Calculated properties

Sr2GdAu8Sn3 in #58 / PBE+U / max. atomic spin moment ms: 6.920 μB
Zr3NbO8 in #47 / r²SCAN / cell volume per atom: 10.8 Å^3/atom
IrPt2NiSi4 in #6 / PBE / formation energy per atom: -0.65 eV/atom
In4Se3S in P3m1 / PBE+D3(BJ) (remark: doubtful) / density: 5.298 g/cm³ / c: 16.48 Å
InGa2Al2N5 in #8, under uniaxial strain of +0.8% in the [001] direction / PBEsol / unit cell dimension a: 16.72 Å / unit-cell parameter b: 3.195 Å / c: 4.567 Å / density: 5.352 g/cm³ / average nearest-neighbour interatomic distance: 1.928 Å / shortest In–neighbor distance in the first coordination shell: 2.121 Å
ZrGeSi2O8 in #5 / rigid-ion Morse (force field) / Hill shear modulus: 12.39 GPa / Hill-averaged Young's modulus: 16.64 GPa / ν (Hill average): -0.329 / polycrystalline longitudinal sound velocity: 2.577 km/s / S-wave velocity of the polycrystalline material: 2.035 km/s / Debye temperature derived from elastic moduli: 255.3 K
α-elemental chromium / r²SCAN / C44: 98.42 GPa / ν (Hill average): 0.299 / polycrystalline longitudinal sound velocity: 7.735 km/s / S-wave velocity of the polycrystalline material: 4.139 km/s / Debye temperature derived from elastic moduli: 614.9 K; vs measured: C44 = 100.8 GPa (single crystal, 300 K), Poisson's ratio = 0.209 (polycrystal), longitudinal speed of sound = 6608 m/s (293 K), transverse speed of sound = 3999 m/s (bcc, polycrystal), Debye temperature = 630 K (low-temperature value)
SbSBr (antimony sulfide bromide), 2D slab, cell parameters taken from NiSBr / LDA / vacuum work function: 5.69 eV
Ga6AlAs7 in #160, +3% strain along [1-100], no Poisson relaxation / PBEsol / calculated bandgap energy: 0.24 eV
TlCl (thallium monochloride) in #225, under uniaxial strain of +2.25% in the [001] direction / GW (G₀W₀@PBE) / calculated smallest valence-to-conduction band gap at the same k-point: 4.001 eV; vs measured: unstrained TlCl (Pm-3m): smallest direct gap = 3.42 eV
Mo4SSeTe6 in #156, under uniaxial strain of +1.5% in the [11-20] direction / rev-vdW-DF2 / avg. transverse strain εT: -0.338 %
Li2Ag3 in #139, +1.6% biaxial strain parallel to (001) / PBEsol / unit cell dimension a: 3.263 Å / c: 14.68 Å / density: 7.171 g/cm³ / average nearest-neighbour interatomic distance: 2.700 Å / shortest Li–neighbor distance in the first coordination shell: 2.688 Å / first-shell Li bond distance (max.): 3.263 Å
HfTa3N4 in #187, cell parameters taken from HfZr3N4 / PBEsol / D(E) averaged from about 0.2 eV below to about 0.2 eV above EF: 0.345 states/eV per atom
MgCdZn2S4 in #156 / PBE0@PBE / calculated bandgap energy: 3.31 eV
TiNbCN in R3m / PBEsol (remark: doubtful: it includes the strain energy of another functional's geometry) / formation energy per atom: -1.22 eV/atom
FeCoNi in #44 / PBE / magnetic moment: 1.59 μB per atom; vs measured: Fe0.333Co0.333Ni0.333 (alloy, Fm-3m): saturation moment per atom = 1.702 μB (5 K, SQUID magnetometry)
TiZr2N3 in #164 / PBE / cell volume per atom: 11.3 Å^3/atom
Sc2AlIn3N6 in #1, +1.5% biaxial strain parallel to (010) / PBE / cell volume per atom: 14.8 Å^3/atom
In (indium metal) in #229 / LDA / D(E) averaged from about 0.2 eV below to about 0.2 eV above EF: 0.441 states/eV per atom / average Fermi velocity: 15.53 10⁵ m/s / C11: 47.92 GPa / C12: 50.35 GPa / C44: 11.36 GPa
PtPdSi2 in #31 / PBEsol / cell volume per atom: 14.8 Å^3/atom
LaPtBi in F-43m, on the lattice of LuPtBi / PET-OMat-S (machine-learned potential) / lowest zone-center optical phonon frequency (negative if imaginary): 119.2 cm^-1
LaYN2 in P4/mmm / HSEsol / calculated smallest valence-to-conduction band gap at the same k-point: 0.311 eV
Sn3SSe4Te in #156 / LDA (remark: doubtful: it includes the strain energy of another functional's geometry) / formation energy per atom: -0.33 eV/atom
AuLi2AsS4 in P-42m / WC (remark: without LO-TO splitting) / highest-frequency Γ mode without LO–TO splitting: 393 cm^-1